GGA-PBEsol predicts that ordered AlP0.6As0.4 in Imm2 has a lowest optical phonon at the zone centre (negative if imaginary) of 82.63 cm⁻¹.
r²SCAN predicts that Cd6MgTe7 in R3m has a lowest optical phonon at the zone centre (negative if imaginary) of 16.60 cm⁻¹, a mean lattice thermal conductivity at 300 K of 4.497 W/(m K), a lattice thermal conductivity across the c axis at 300 K of 4.741 W/(m K), a lattice thermal conductivity along the c axis at 300 K of 4.009 W/(m K) and a mean lattice thermal conductivity at 300 K with a single isotope of each element of 4.572 W/(m K).
PET-MAD-S 1.6 (machine-learned potential) predicts that NbZr2C in Cmcm (remark: without LO-TO splitting) has a top optical phonon of 490 cm⁻¹.
r²SCAN gives RbKSe (rubidium potassium selenide) in P42/mmc a mean electron mass of 0.34 electron masses.
MACE-MPA-0 (machine-learned potential) gives ordered In0.75Ga0.25P0.5Sb0.5 in Cm (at a pressure of 2 GPa) a volume of 28.4 Å³ per atom.
GGA-PBEsol predicts that YSc2AlN4 in R-3m (remark: without LO-TO splitting) has a top optical phonon of 663 cm⁻¹.
r²SCAN+D3(BJ) gives Al4ZrSiO10 in Amm2 an energy of formation of -3.24 eV per atom.
GGA-PBEsol predicts that Sc2Te3 (scandium telluride) in P21/m has a lowest optical phonon at the zone centre (negative if imaginary) of 54.34 cm⁻¹.
PET-OMAD-S+D3(BJ) (machine-learned potential) predicts that In3Ga2Al2As7 (indium gallium aluminum arsenide) in R3m (at the lattice parameters of In3Ga2Al2Sb7) has a lowest optical phonon at the zone centre (negative if imaginary) of 28.59 cm⁻¹.
HSE gives intermetallic NiAl2 in Immm an energy of formation of -0.45 eV per atom.
HSEsol gives Sr2CaB2O6 in C2/m a calculated band gap of 5.53 eV.
r²SCAN gives CsRbSbF5 in Amm2 (-0.8% biaxial strain in the (100) plane) (remark: without LO-TO splitting) a top optical phonon of 539 cm⁻¹.
HSE predicts that HfGeO4 in I41/a has a calculated band gap of 6.21 eV.
SevenNet-0 (machine-learned potential) gives CaBi2SO3 in Cm (remark: doubtful: the cell and its end members may not have kept one structure) an energy of mixing from CaBi2O4 and CaBi2S4 in the C2/m structure of 48.15 meV/atom.
SCAN+rVV10 gives CSi3 in P-6m2 (+0.75% biaxial strain in the (0001) plane) a volume of 14.9 Å³ per atom.
HSEsol predicts that Sr3AsIBr2 in P4/mmm has an elastic Debye temperature of 218.8 K.
r²SCAN+D4 predicts that wurtz-kesterite Cu2ZnSiS4 (+0.75% (001) biaxial strain) has a volume of 17.9 Å³ per atom. Measurements on unstrained Cu2ZnSiS4 (Pmn21) find a volume of 18.26 Å³/atom (296 K, diffraction).
DD-PBE0 gives Sr2YAgSe4 in P2/m a calculated smallest direct gap of 2.342 eV.
PET-OMat-S+D3(BJ) (machine-learned potential) gives Zr2Sn3S4Se6 in P3m1 a shear modulus (Hill average) of 20.98 GPa, a Young's modulus (Hill average) of 52.70 GPa, an elastic constant C11 of 112.0 GPa, an elastic constant C12 of 28.96 GPa, an elastic constant C13 of 15.95 GPa and an elastic constant C33 of 34.33 GPa.
HSE predicts that GaAl2P2As in I-4m2 (+4.5% uniaxial strain along [110], other dimensions held) has a calculated band gap of 2.13 eV.
DFT-LDA gives intermetallic TiAuAl in F-43m an energy of formation of -0.51 eV per atom.
r²SCAN gives Al2GaSb3 in R3 (remark: doubtful) a static permittivity of 12.6.
GGA-PBEsol predicts that intermetallic PdAg2Sn4 in R-3m has a lowest optical phonon at the zone centre (negative if imaginary) of 40.91 cm⁻¹.
r²SCAN predicts that Al2NP in R3m (-1.5% (0001) biaxial strain) has a volume of 14.6 Å³ per atom.